{"formula": "Nb₂CuC MAX phase", "xc": "r2SCAN meta-GGA", "mass density [g cm⁻³]": 7.77, "energy above the convex hull of competing phases [meV per atom]": 200, "cohesive energy [eV atom⁻¹]": 6.34, "N(E_F) [per eV per atom]": 0.64}
{"formula": "orthorhombic Ti₃ReB₆", "sg": "Amm2, No. 38", "xc": "PBEsol, at 300 K with vibrations", "PBEsol volume at 300 K including vibrational effects [Å³ per atom]": 9.04}
{"formula": "hexagonal ZrRuSn", "sg": "P-62m, No. 189", "case": "element: Sn", "xc": "PBEsol, harmonic", "single-axis r.m.s. vibration amplitude of tin at 298 K calculated with the PBEsol functional [Å]": 0.071}
{"formula": "tetragonal PaCl₄", "sg": "I4₁/amd, No. 141", "xc": "r²SCAN+rVV10", "mass density [g cm⁻³]": 4.71, "energy above the convex hull of competing phases [meV per atom]": -123, "cohesive energy [eV atom⁻¹]": 4.72, "experiment": "density 4.72 g/cm³ (298 K)"}
{"formula": "monoclinic TbNbO₄", "sg": "C2/c, No. 15", "xc": "r²SCAN, quasi-harmonic to first order", "average linear CTE at 300 K (r2SCAN) [10⁻⁶/K]": 9.8, "r2SCAN average linear TEC in the range 300–1000 K [10⁻⁶/K]": 10.9, "mode-averaged Grüneisen parameter at 300 K calculated with the r²SCAN functional": 1.67, "constant-volume thermal pressure coefficient at 300 K from the r2SCAN functional [MPa/K]": 4.23}
{"formula": "tetragonal Rb₂TeO₄", "sg": "P4₁22, No. 91", "xc": "r2SCAN meta-GGA", "mass density [g cm⁻³]": 4.49, "energy above the convex hull of competing phases [meV per atom]": -40, "cohesive energy [eV atom⁻¹]": 3.68}
{"formula": "hexagonal KZnAs", "sg": "P6₃/mmc, No. 194", "xc": "r2SCAN meta-GGA", "average volume per atom [Å³ per atom]": 26.2, "experiment": "volume 26.43 Å³/atom (diffraction)"}
{"formula": "tetragonal YNi₄B₄", "sg": "P4₂/n, No. 86", "xc": "r2SCAN meta-GGA", "E_f [eV atom⁻¹]": -0.44}